Calculated properties

L10 FeNi, (110) plane strained biaxially by +1.5% by EAM (force field) → atomic volume 10.5 Å³ per atom; vs expt.: unstrained FeNi (P4/mmm): volume 11.49 Å³/atom (diffraction)
Ruddlesden-Popper ZrBa2O4, +2% strain applied along the [100] axis by PBEsol → atomic volume 16.8 Å³ per atom; vs expt.: unstrained ZrBa2O4 (I4/mmm): volume 17.16 Å³/atom (diffraction)
Ga2Ag2S3Te (space group C2, #5) by HSE06 → atomic volume 23.8 Å³ per atom
AgSrSi3 (space group I4mm, #107), (110) plane strained biaxially by +1.2% by HSE06 → atomic volume 20.0 Å³ per atom
Au9Pt2Ni (space group C2/m, #12) by PET-OMat-S (machine-learned potential) → atomic volume 16.9 Å³ per atom
Sc2O (space group P63mc) by HSE06 → atomic volume 15.5 Å³ per atom
SnZnCu2S4 (space group I-4, #82), (001) plane strained biaxially by +1.2% by LDA → atomic volume 19.1 Å³ per atom; vs expt.: unstrained SnZnCu2S4 (I-4): volume 20.02 Å³/atom (293 K, diffraction)
ZnNiCu (space group Imma) by r2SCAN+rVV10 → atomic volume 12.2 Å³ per atom
IrCdRbBr4Cl2 (space group C2, #5) by r²SCAN → atomic volume 32.9 Å³ per atom
Ta3NaK2O9 (space group P-3m1, #164) by r2SCAN+D3(BJ)-ATM → atomic volume 12.5 Å³ per atom
Al2LiAgSe4 (space group I-4, #82) by SOGGA → atomic volume 23.2 Å³ per atom
MoYC2 (space group P63/mmc, #194) by r²SCAN → atomic volume 12.5 Å³ per atom
HgNa2SiS3Te (space group Cm, #8) by HSE06 → atomic volume 25.7 Å³ per atom
ZnAgAu2 (space group P4/mmm, #123), under an applied pressure of 3 GPa by r²SCAN → atomic volume 16.1 Å³ per atom
MgTa3 (space group P4/mmm, #123) by PBEsol → atomic volume 18.2 Å³ per atom
RuB (space group Immm, #71) by SOGGA → atomic volume 10.0 Å³ per atom
Al3Ru2 (space group I4/mmm, #139) by SevenNet-l3i5 (machine-learned potential) → atomic volume 13.8 Å³ per atom
InYSe3 (space group Cm, #8) by r2SCAN+D3(BJ) → atomic volume 28.8 Å³ per atom
SiF4 (space group I-43m, #217), under an applied pressure of 6 GPa by rVV10 → atomic volume 12.0 Å³ per atom; vs expt.: SiF4 (I-43m) at ambient pressure: volume 15.83 Å³/atom (diffraction)
Al2Zr (space group P6/mmm, #191) by r²SCAN → atomic volume 17.9 Å³ per atom
SnTiZrS6 (space group P3m1, #156) by HSE06+D3(BJ) → atomic volume 20.4 Å³ per atom
Zn2Cd2S3Te (space group R3m, #160), (0001) plane strained biaxially by -3% by LDA → atomic volume 22.5 Å³ per atom
FrKBr2 (space group R-3m) by AM05 → atomic volume 44.3 Å³ per atom
SrPdNiZn (space group R3m) by r²SCAN → atomic volume 20.9 Å³ per atom
RuB2 (space group Pmmn) by PET-OMat-S (machine-learned potential) → atomic volume 9.0 Å³ per atom; vs expt.: volume 8.97 Å³/atom (diffraction)
MgScCu4 (space group F-43m), -2% uniaxial strain along [111] by PBEsol → atomic volume 13.9 Å³ per atom
CuYSrS3 (space group Cmcm, #63) by r²SCAN → atomic volume 21.8 Å³ per atom
Ti3C2N (space group P-3m1, #164), +1.6% strain applied along the [1-100] axis by SevenNet-l3i5 (machine-learned potential) → atomic volume 10.1 Å³ per atom
Zn2SrF6 (space group C2/m, #12), (001) plane strained biaxially by +2.4% by vdW-DF-cx → atomic volume 15.0 Å³ per atom
chalcopyrite GaCuTe2 (space group I-42d, #122) by PBEsol+D3(BJ) → atomic volume 26.6 Å³ per atom
ScPO4 (space group Cmmm, #65) by r²SCAN → atomic volume 9.6 Å³ per atom; vs expt.: ScPO4 (I41/amd): volume 10.50 Å³/atom (diffraction)
AlGaBP3 (space group P3m1, #156), under an applied pressure of 4 GPa by PET-MAD-S 1.6 (machine-learned potential) → atomic volume 16.8 Å³ per atom